Calculated properties

Task: estimate the HSE result for orthorhombic GdCoPbSi2 in Fmm2, #42.
Answer: calculated band gap 0.00 eV

Q: What does HSE give for hexagonal Hf2AlC in P6_3/mmc, #194 (in the unit cell of Ta2AlC)?
A: The bulk modulus is 252 GPa.

Q: What does PET-OMAD-S (machine-learned potential) give for tetragonal Au8Ag in I4/mmm, #139?
A: The elastic constant C44 is 27.75 GPa, the Poisson's ratio (Hill average) is 0.431, the longitudinal speed of sound in a polycrystal is 3.151 km/s, the transverse speed of sound in a polycrystal is 1.097 km/s and the elastic Debye temperature is 144.7 K.

Q: What does GGA-PBEsol give for orthorhombic B4AlP3As2 in Imm2, #44?
A: The electron effective mass is 0.47 electron masses.

Task: estimate the MACE-MPA-0 (machine-learned potential) result for Cs3In3As2 in R-3m.
Answer: lowest optical phonon at the zone centre (negative if imaginary) -26.34 cm⁻¹

Q: What does r²SCAN give for InGa3P2As2 in R3m (at 8 GPa)?
A: The volume is 20.9 Å³ per atom.

Task: estimate the r²SCAN result for monoclinic Ti2CdI4 in C2/m, #12 (biaxial ε∥ = +1.6%, (001) plane).
Answer: longest distance from Cd to its first shell of neighbours 4.158 Å and strain normal to the (001) plane -0.456 %

Q: What does HSE give for trigonal Fe2Sn in P-3m1, #164?
A: The transverse speed of sound in a polycrystal is 2.135 km/s and the elastic Debye temperature is 284.8 K.

Q: What does SCAN+rVV10 give for cubic NpAl3 in Pm-3m, #221 (remark: not the ground state)?
A: The density of states within about 0.2 eV of the Fermi level is 2.073 states/eV per atom, the mean Fermi velocity is 1.251 10⁵ m/s, the spin polarisation near the Fermi level is 77.93 % and the largest spin moment on one atom is 3.808 μB.
As measured, NpAl3 (Pm-3m) has an ordered moment of 1.3 μB (polycrystal, for Np, neutron diffraction and 237Np Mössbauer spectroscopy).

Q: What does SOGGA11 give for Zr2FeSi3 in P63/mmc?
A: The calculated band gap is 0.00 eV.

Q: What does optB88-vdW give for hexagonal Co10CuPd in P-6m2, #187?
A: The magnetic moment is 1.31 μB per atom.

Q: What does DD-r²SCANH give for monoclinic C8H6S2 in P2_1/c, #14 (uniaxially strained by -1.5% along [001])?
A: The calculated smallest direct gap is 4.847 eV.

Task: estimate the SevenNet-l3i5 (machine-learned potential) result for Nb2Pd4InGa in Pmmm.
Answer: bulk modulus 157 GPa

Q: What does LDA give for orthorhombic carbon dioxide in Pbcn, #60 (8 GPa)?
A: The volume is 9.4 Å³ per atom.
When CO2 (Pa-3) at ambient pressure is measured, the volume is 14.82 Å³/atom (150 K, diffraction).

Task: estimate the GGA-PBEsol result for LaRh2Si2 in I4/mmm.
Answer: density 7.758 g/cm³, mean distance to the nearest neighbour 2.552 Å, lattice constant a 4.088 Å, lattice constant c 10.27 Å and mean distance from the La site to its 16 nearest neighbours 3.229 Å

Q: What does GAM give for tetragonal Ag6SnSO8 in I4_1/amd, #141 (biaxial ε∥ = +2%, (110) plane)?
A: The energy relative to the unstrained cell is 1.658 meV/atom and the mean in-plane stress, positive in tension is 0.947 GPa.